## CsNaCdS2 (I-4m2, No. 119)
TPSS results
electron effective mass m*: 0.27 m₀

## antiperovskite Ni3InN
PBEsol+DMFT results
largest screened d-shell local moment in the paramagnetic phase: 0.013 μB
max. instantaneous d moment: 1.014 μB
mass enhancement factor: 1.304

## CsLiGeF6 (P312, No. 149)
DFT-PBEsol results
remark: doubtful
harmonic mean of the directional hole effective masses: 3.532 m₀

## 4Hb-tantalum disulphide (P63/mmc, No. 194)
rVV10 results
volume: 19.7 A^3/atom
experiment: TaS2 (Fmm2): volume 35.06 Å³/atom (diffraction)

## RbAgS (P63/mmc, No. 194)
PET-OMAD-S (machine-learned potential) results
single-crystal elastic constant C44: 16.01 GPa
ν_H: 0.266
longitudinal wave speed c_L in a polycrystal: 3.617 km s⁻¹
S-wave velocity of the polycrystalline material: 2.044 km s⁻¹
Debye temperature from elastic wave velocities: 228.3 K

## WCu5 (R32, No. 155)
EAM (force field) results
remark: without LO-TO splitting
highest optical phonon frequency at Γ: 255 cm-1

## CdHgTe2 (P-4m2, No. 115), superlattice with a 1 + 1 repeat
DFT-PBEsol results
remark: doubtful
κ_L along the c axis at 300 K: 1.736 W/(m·K)

## CdPtNiPb (F-43m, No. 216)
DFT (LDA) results
bulk elastic modulus: 146 GPa